DFT results

rhombohedral Sb (R-3m), (0001) surface, 14.7 Å film by PBE+D4 → density of states within about 0.2 eV of the Fermi level 0.107 states/eV per atom
zincblende GaP (F4̄3m, No. 216) by MACE-MPA-0+D3(BJ) (machine-learned potential) → volume 20.2 Å³/atom; vs measured: volume 20.24 Å³/atom (diffraction)
Mg3CdZn2O6 (P3m1) by DFT (LDA) (remark: doubtful) → static permittivity 7.7
trigonal Cu1 In1 P2 Se6 (P3̄1c, No. 163), 2D form, 1 layer by SevenNet-l3i5+D3(BJ) (machine-learned potential) → energy of formation -0.12 eV/atom
trigonal Al1 As2 In2 Sb1 (P3m1, No. 156) by MS2 → hole mass (harmonic mean over directions) 0.078 m_e
monoclinic As2 I2 Mo1 Ta1 (Cm, No. 8), 2D form, 2 layers by DFT (LDA) (remark: doubtful) → work function 3.25 eV
SnCd2F6 (I4/mmm) by DFT-PBE → energy of formation -2.17 eV/atom
cubic H3 Mg1 Ni1 (Pm3̄m, No. 221) by revPBE → density of states within about 0.4 eV of the Fermi level 0.129 states/eV per atom
tetragonal CaWO₄ by DFT-PBE → lattice constant a 5.304 Å, lattice constant c 11.51 Å, density 5.908 g/cm³, mean distance to the nearest neighbour 1.917 Å, shortest distance between two atoms 1.808 Å; vs measured: a = 5.242, c = 11.372 Å (scheelite, 298 K, X-ray diffraction), density 6.12 g/cm³ (scheelite, X-ray density)
trigonal Cd1 Mg1 O6 Zn4 (P3m1, No. 156) by SevenNet-0 (machine-learned potential) → bulk modulus 119 GPa
WIrO4 (I41md), Sb substituting for Ir, 25% Sb by SCAN → density of states within about 0.4 eV of the Fermi level 0.444 states/eV per atom
low cristobalite (SiO₂), (100) surface plane, 4.9 Å film by DFT-PBE → ionization energy 8.53 eV; vs measured: SiO2 (amorphous): ionisation energy 9.4 eV
tetragonal F1 P1 Sr1 Zn1 (P4/nmm, No. 129), (100) surface plane, 8.1 Å film by DFT-PBE → calculated smallest direct gap 1.299 eV
monoclinic Mo3 Si3 W2 (C2/c, No. 15), Ge atom occupying a Si lattice site (next to 4 Mo, 2 Si and 4 W), 1 in 12 by MACE-MPA-0 (machine-learned potential) → substitution energy 1.15 eV
As1 Ni1, (112̄0)-oriented film, about 7 Å thick, with Fe for the outermost Ni by DFT-PBE → net moment 0.36 μB/atom
omega-phase Ti, (112̄0) surface plane, 11.3 Å film by DFT-PBE → density of states within about 0.2 eV of the Fermi level 1.421 states/eV per atom
I4 Nb1 S2 Se2 Ta1, 2D form by DFT-PBE → ionization energy 5.17 eV
Hf1 S2 Se2 Sn1, 2D form by SCAN (remark: doubtful: it includes the strain energy of another functional's geometry) → energy of mixing from HfSnSe4 and HfSnS4 as such sheets 4.388 meV/atom
W2SeTe3 (C2/m), sheet, 1 layer by DFT (LDA) (remark: doubtful) → ionization energy 5.30 eV
MnCoPd2 (Pmmm), (110) surface, 6.7 Å film by MACE-MPA-0 (machine-learned potential) → surface energy 1.49 J/m2
rocksalt TiN, (001) surface plane, 12.6 Å film by PW91 (remark: doubtful: it includes the strain energy of another functional's geometry) → surface energy 1.18 J/m2
tetragonal CsO₂, Ba atom occupying a Cs lattice site, 1 in 8 by DFT-PBEsol → substitution energy -3.15 eV
4H-ZnS (P6₃mc, No. 186), neutral missing Zn atom (site 2 of 2), 32-atom cell, Zn-rich by PBE+D3(BJ) (remark: doubtful: it includes the strain energy of another functional's geometry) → defect formation energy 4.04 eV
TaW2Mo2N5 (P-6m2), V substituting for W, 1 in 8 by DFT-r2SCAN → substitution energy -2.81 eV